Computed values

InAl5 (P4/mmm), (110) facet, thickness t = 6.3 Å
functional: HSE06
calculated band gap E_g: 0.00 eV

tungsten monoboride, (100) surface slab, ≈10 Å thick, W → Mo substitution at the outermost W sites
functional: r2SCAN
near-Fermi-level density of states (DOS, window half-width ≈ 0.2 eV): 0.471 states/eV per atom

Ga8PAs7 (R3), Ge substituting for Ga (site 2 of 4), 1 in 16
functional: PBEsol
remark: doubtful
total magnetization of the cell: 0.404 Bohr magnetons
largest local spin magnetic moment μ_spin: 0.042 Bohr magnetons

ZnAl2Se4 (Fd-3m)
functional: HSE06
calculated band gap E_g: 2.56 eV
experimental value: ZnAl2Se4 (I-4): band gap = 3.52 eV (at 13 K, by optical spectroscopy, on a single crystal)

CoCu2 (P-6m2)
functional: EAM (force field)
lowest zone-center optical phonon frequency (negative if imaginary): 54.10 cm-1

Ba3Sr (Cmcm), (001) facet, thickness t = 13.7 Å
functional: vdW-DF-cx
remark: doubtful: it includes the strain energy of another functional's geometry
surface energy σ: 0.59 J m⁻²

Hf3CoGe2 (Pnma), (100) facet, thickness t = 15.8 Å
functional: optB88-vdW
electron work function: 4.05 eV

Nb2CSb (R-3m), (11-20) surface, 6.5 Å film
functional: r2SCAN
mean nearest-neighbour (NN) spacing: 2.344 angstrom
distance between the top and bottom atomic planes of the slab: 5.463 angstrom
shortest interatomic distance d_min: 2.117 angstrom

La4YSn3 (I4/mcm)
functional: r2SCAN+SOC
near-Fermi-level density of states (DOS, window half-width ≈ 0.4 eV): 0.999 states/eV per atom

CaYRh4Sn2 (P-6m2)
functional: HSE06
calculated band gap E_g: 0.00 eV

Ba3TcO6 (C2/m), (010) facet, thickness t = 9.0 Å
functional: r2SCAN
electron work function: 2.87 eV

Tl2SnF2Br2Cl2 (C2/m)
functional: LDA
remark: doubtful: it includes the strain energy of another functional's geometry
ΔH_f: -1.67 eV/atom